Computed values

δ-caesium lead iodide(010) (Pnma, orthorhombic), 4.8 Å film
functional: HSE06@PBE
ionization potential: 6.5 eV
measured: CsPbI3 (orthorhombic perovskite, Pnma): ionisation energy = 6.25 eV (film, UPS with fitted band onset)